DFT results

MoNbW4C6 (Cm, No. 8) | SCAN (remark: doubtful: it includes the strain energy of another functional's geometry) | formation enthalpy -0.1 eV atom⁻¹
Ge3Si5 (P3m1, No. 156) | DFT-PBEsol | a-axis lattice constant 3.886 angstrom | c lattice constant 12.81 angstrom
GeSi3 (Cmcm, No. 63), (001) face, slab thickness 5.9 Å, H-passivated | DFT-PBE | E_surf with the bulk solid and H2 molecules as reference states 0.169 J/m2
FePd (P63/mmc) | SevenNet-0 (machine-learned potential) | C44 42.89 GPa | ν_H 0.337 | longitudinal sound velocity v_l (polycrystalline) 4.470 km/s | shear sound speed (polycrystalline) 2.215 km/s | Debye temperature from elastic constants 307.2 K
InSc3N4 (C2/m, No. 12), (010) face, 8.1 Å thin film | optB88-vdW | calculated electronic band gap 0.4 eV
VTiSi4 (Amm2, No. 38) | MACE-MPA-0 (machine-learned potential) (remark: without LO-TO splitting) | highest Γ-point phonon frequency 418 1/cm
GaInS2 (Pmn2_1, No. 31) | DFT-PBEsol (remark: doubtful) | cell length b 4.445 angstrom | shortest interatomic contact 2.309 angstrom
AlGaO3 (R-3, No. 148), (10-11) face, 4.1 Å thin film | DFT-PBE | calculated electronic band gap 2.4 eV [lab value: AlGaO3 (alloy, R-3c): band gap = 6.45 eV (film, XPS energy-loss onset)]
KF, (110) thin film, ≈11-Å-thick layer | DFT-HSE06 | calculated lowest direct bandgap 6.221 eV
Pd2Ni3 (Immm), (001) surface, 20.3 Å film | DFT-PBEsol | electron work function 4.6 eV
fcc Au, (311) face, 11.1 Å thin film | DFT-PBE | density of states within about 0.2 eV of the Fermi energy 0.324 states/eV per atom
Ni2Fe3 (C2/m, No. 12) | DFT-PBEsol | formation enthalpy 0.0 eV atom⁻¹
CrPtSb2 (P-3m1, No. 164), (10-10) face, 7.1 Å thin film | DFT-PBE | density of states within about 0.2 eV of the Fermi energy 0.467 states/eV per atom | spin polarization near E_F 26.71 % | largest local magnetic moment (spin contribution) 3.708 μ_B
Hg2SiO4 (Fddd, No. 70), nanosheet, 1-layer | PBE+D3 | calculated lowest direct bandgap 2.897 eV
GaIn4As2Sb3 (Cm, No. 8) | DFT-r2SCAN | a-axis lattice constant 14.71 angstrom | cell length b 4.451 angstrom | c lattice constant 10.92 angstrom
Sn3Si5 (R3m, No. 160), Al_{Sn} defect (site 1 of 3), 1-in-12 replacement | DFT-r2SCAN | substitution energy E_sub 0.2 eV
TiHfO4 (Pmn2_1, No. 31), (100) face, 3.9 Å thin film | DFT-HSE06 | electron affinity χ 2.8 eV
Pt2Pb2S3Se5, nanosheet | DFT-PBE | nearest-neighbor distance averaged over all atoms 2.542 angstrom | thickness between the outermost atoms 3.471 angstrom | a-axis lattice constant 3.809 angstrom | cell length b 13.21 angstrom | average distance between Pb and its 6 nearest neighbours 2.787 angstrom
Sn2SSe (Pmc21), sheet, 3 layers | DFT (LDA) | electron effective mass m* 0.15 m_e
MoMgPbSrO6 (I-4, No. 82) | DFT-PBE | formation enthalpy -2.2 eV atom⁻¹
AlAgO2 (Pna2_1, No. 33), (010) face, 6.9 Å thin film | HSE06@PBE | calculated lowest direct bandgap 2.585 eV
FeMn, (101) thin film, slab thickness ca. 8 Å, Miller indices {111} referred to the underlying cubic lattice | PW91 (remark: doubtful) | density of states within about 0.2 eV of the Fermi energy 1.380 states/eV per atom
L10 CuNi (P4/mmm, No. 123) | DFT-PBE | a-axis lattice constant 2.506 angstrom | c lattice constant 3.604 angstrom
MgCaSe2 (P4/mmm, No. 123) | DFT (LDA) | electron effective mass m* 0.27 m_e
NiAs-type CrSb (P63/mmc), (11-20) surface, 4.0 Å film | DFT-PBE | calculated electronic band gap 0.0 eV [lab value: bulk CrSb (P63/mmc): band gap = 0 eV (a metal, no gap)]
cubic SnBaO3 | DFT-r2SCAN | bulk elastic modulus 158 GPa [lab value: bulk modulus = 145.8 GPa (polycrystal, 95% dense, ultrasonic pulse-echo)]
CoI2 (P-3m1), sheet, 1 layer | DFT (LDA) | net spin moment 0.3 μ_B/atom
SnGeC2, sheet | DFT-PBEsol (remark: doubtful: the cell and its end members may not have kept one structure) | enthalpy of mixing from the two-dimensional end members GeC and SnC of the same structure type 43.37 meV/atom
MgCdZnTe3 (P63mc), (10-10) surface, 7.7 Å film | DFT (LDA) | calculated lowest direct bandgap 1.628 eV
NiZr, (010) thin film, thickness ≈ 10 Å, Hf substituted for the outermost Zr | DFT-PBE | electron work function 3.9 eV
MoNbAs2 (P-3m1, No. 164), Ge_{As} defect (site 2 of 2), 1-in-16 replacement | DFT-r2SCAN | substitution energy E_sub 0.5 eV
Sn3Ge6Se2S4Te3 (Cm, No. 8) | DFT-HSE06 (remark: doubtful: it includes the strain energy of another functional's geometry) | energy of mixing ΔE_mix (reference states: SnGe2Se2Te and SnGe2S2Te, both in space group P3m1) 1.676 meV/atom